DFT results

InGaSe$_{2}$ (space group #164), under -1.2% of biaxial strain in the (0001) plane | DFT-HSE06 | calculated width of the largest electronic gap close to E$_{F}$ 1.529 eV | calculated occupied-unoccupied gap 1.529 eV
BiSbTe$_{3}$ (space group #11), isolated sheet, 1 layer | HSE06@PBE | calculated energy gap 1.27 eV
YAlO$_{3}$ (space group #74), lanthanum replacing yttrium, 1 in 8 | DFT (LDA) | calculated width of the largest electronic gap close to E$_{F}$ 4.178 eV | calculated occupied-unoccupied gap 4.178 eV
Ir2ZnB2 (space group I4/mmm, no. 139) | DFT-PBE | a 2.989 Å | lattice parameter c 12.72 Å | ρ$_{calc}$ 13.77 g/cm^3 | average nearest-neighbor distance ⟨d$_{NN}$⟩ 2.241 Å | closest atom–atom distance 2.113 Å; vs experiment: a = 2.963, c = 12.621 Å (diffraction)
InGaAl2O6 (space group Cm), neutral O vacancy (site 2 of 6), 30-atom cell | PBE0@PBE | calculated width of the largest electronic gap close to E$_{F}$ 2.821 eV | calculated occupied-unoccupied gap 2.821 eV
Ta$_{3}$CN$_{2}$ (space group #38) | MACE-MPA-0 (machine-learned potential) | volume per atom 11.5 Å³ per atom
WMoO$_{6}$ (space group #6), isolated sheet, 2 layers | rVV10 | average nearest-neighbor distance ⟨d$_{NN}$⟩ 1.791 Å | thickness t measured between outermost atomic centres 13.57 Å | average spacing between neighboring layers 7.155 Å
TaN, slab cut parallel to the (11$\bar{2}$0) plane, about 7 Å thick, with Nb for the outermost Ta | DFT-PBEsol | near-Fermi-level density of states (DOS, window half-width ≈ 0.2 eV) 0.525 states/eV per atom